Task: estimate the HSE06 result for Sr2Sc2O5 (C2/m) (at 10 GPa).
Answer: calculated bandgap 4.87 eV

Q: What does PBEsol give for In4Al2AsSb5 (P3m1) (biaxially strained by +2% in the (0001) plane)?
A: The calculated bandgap is 0.00 eV.

Q: What does BEEF-vdW give for Ni5AlAs (P4/mmm)?
A: The calculated bandgap is 0.00 eV.

Q: What does TPSS give for ordered Mg0.5Zn0.5Se (Pmn2_1)?
A: The calculated bandgap is 1.97 eV.

Task: estimate the LDA result for Be5Cu (F-43m).
Answer: calculated bandgap 0.00 eV

Q: What does PBEsol give for In4AlP2Sb3 (R3m)?
A: The calculated bandgap is 0.00 eV.

Task: estimate the HSEsol+SOC result for V6SnSb (Pm-3).
Answer: calculated bandgap 0.00 eV

Task: estimate the r2SCAN result for C54 TiSi2 (biaxially strained by +2% in the (010) plane).
Answer: calculated bandgap 0.00 eV
When unstrained TiSi2 (Fddd) is measured, the band gap is 0 eV (a metal, no gap).

Q: What does HSE06 give for SiS2 (Pna2_1)?
A: The calculated bandgap is 4.19 eV.

Q: What does r2SCAN give for MgCd2Zn4O7 (Cm) (-1% biaxial strain in the (001) plane)?
A: The calculated bandgap is 1.25 eV.

Q: What does WC give for Tl2ZrCl4IBr (Cm)?
A: The calculated bandgap is 2.48 eV.

Q: What does PBEsol give for ScSbMn2O6 (R3) (remark: not the ground state)?
A: The calculated bandgap is 0.85 eV.